First-principles data

SnCdCu<sub>2</sub>S<sub>2</sub>Te<sub>2</sub> [Fmm2], at 2 GPa
functional: HSE06
volume: 24.9 Å³/atom

AlCo6P4 [P-6m2]
functional: vdW-DF3-opt2
volume: 11.1 Å³/atom

SnZn<sub>2</sub>SiAs<sub>4</sub> [I-42m], at 0.5 GPa
functional: HSE06
volume: 23.3 Å³/atom

SnAg<sub>4</sub>Mg [F-43m]
functional: HISS+SOC
volume: 19.8 Å³/atom

orthorhombic yttrium monoaluminate
functional: r2SCAN
volume: 10.2 Å³/atom
experiment: YAlO3 (P63/mmc): volume = 12.34 Å³/atom (diffraction)

FeSi<sub>2</sub> (iron disilicide) [P4/mmm], (001)-plane biaxial strain: -2.4%
functional: SG4
volume: 11.7 Å³/atom
experiment: unstrained FeSi2 (P4/mmm): volume = 12.47 Å³/atom (diffraction)

NbLaBa<sub>2</sub>O<sub>6</sub> [C2/m], +1% [100] uniaxial strain
functional: PET-MAD-S 1.6 (machine-learned potential)
volume: 16.2 Å³/atom
experiment: unstrained NbLaBa2O6 (C2/m): volume = 15.61 Å³/atom (300 K, diffraction)

Sn<sub>4</sub>MgSe<sub>5</sub> [R-3m], (0001)-plane biaxial strain: +0.5%
functional: PBEsol
volume: 25.4 Å³/atom

ordered Cd<sub>0.75</sub>Zn<sub>0.25</sub>Se [P-43m]
functional: r2SCAN
volume: 27.2 Å³/atom

Xe (xenon) [P6<sub>3</sub>/mmc]
functional: rVV10
volume: 54.3 Å³/atom

Si<sub>5</sub>C<sub>3</sub> [I-42m]
functional: SCAN+rVV10
volume: 12.4 Å³/atom

PbLaKF<sub>6</sub> [P3]
functional: r2SCAN
volume: 15.5 Å³/atom

rock-salt indium(II) selenide
functional: r²SCAN+D4
volume: 24.9 Å³/atom

KSnGaF6 [P312]
functional: PBEsol
volume: 15.8 Å³/atom

Ni2AlSi [Fm-3m]
functional: TM
volume: 11.1 Å³/atom

MoP2 [C2/m]
functional: r²SCAN+SOC
volume: 14.6 Å³/atom